{"formula": "rock-salt VN", "xc": "r2SCAN+rVV10", "net magnetization [μB/atom]": 0.0}
{"formula": "CaSiN₂", "sg": "P2₁2₁2₁, no. 19", "xc": "PBEsol ΔSCF, scaled to measurement", "predicted lowest Ce³⁺ 4f → 5d excitation energy [eV]": 2.55}
{"formula": "CaBiO₂Cl", "sg": "R3̄m, no. 166", "xc": "r2SCAN+rVV10", "formation energy from the elements [eV per atom]": -2.1}
{"formula": "Rb₂Pd₂Pt", "sg": "C2/m, no. 12", "xc": "r2SCAN", "net magnetization [μB/atom]": 0.0}
{"formula": "CsCu₃S₂", "sg": "P3̄m1, no. 164", "xc": "HSE06", "calculated band gap [eV]": 2.6}
{"formula": "−2%-strained InAs with one Hg atom knocked off its site", "xc": "PBEsol Born-Oppenheimer dynamics with relativistic knock-on kinematics", "knock-on threshold electron energy [keV]": 327}
{"formula": "Ni in Al at 520 °C and −0.8 GPa", "xc": "VASP (PBE)", "remark": "positive pressure is hydrostatic tension", "barrier for the solute jump into a neighboring vacancy [eV]": 0.963, "ν0 [THz]": 1.04, "solute diffusion activation energy [eV]": 1.66, "log10 of the solute diffusion coefficient in cm²/s": -12.84}
{"formula": "TiNi₆Si", "sg": "P4/mmm, no. 123", "xc": "r2SCAN", "mass density [g/cm³]": 8.16, "atomization energy per atom [eV per atom]": 5.10, "density of states at the Fermi level [per eV per atom]": 0.31}
{"formula": "matlockite (PbClF)", "sg": "P4/nmm, no. 129", "xc": "HSE06+D3", "net magnetization [μB/atom]": 0.0}
{"formula": "Cd-doped GaSb (10^19 cm⁻³) grown at 400 °C with an anion share of 0.8", "xc": "HSE (33% exact exchange) defect energies in mass action", "remark": "in holes, at the solubility limit", "log10 of the doping limit per cubic centimeter": 19.53}
{"formula": "WSeBr", "sg": "P-1", "xc": "HSE06", "calculated band gap [eV]": 0.9}
{"formula": "1-µm-thick Ga₂AsP layer doped at 1 × 10¹⁵ cm⁻³", "xc": "PBEsol", "excess energy over the binary phases [meV per atom]": 8.4}